Computed values

In experiments on unstrained ThSi (Pnma), the volume is 24.08 Å³/atom (diffraction). PET-OMat-S (machine-learned potential) predicts that thorium silicide (ThSi) (#194) (uniaxial strain ∥ [0001]: +3%) has a volume per atom of 34 Å3/atom.